[revPBE] alpha-Y: spin moment of Y = 0.00 μB
[BEEF-vdW] Y-Fe compound YFe₃ (R-3m): spin moment of Y = 0.40 μB, spin moment of Fe = 2.46 μB; vs lab value: ordered moment = 1.77 μB (polycrystal, for Fe, 2 K, mean over Fe sites)
[PBE0] yttrium iron boride (Y₂Fe₁₄B) (P4₂/mnm): spin moment of Y = 0.50 μB, spin moment of Fe = 3.17 μB, spin moment of B = 0.34 μB; vs lab value: ordered moment = 2.15 μB (for Fe, 4e site, neutron diffraction)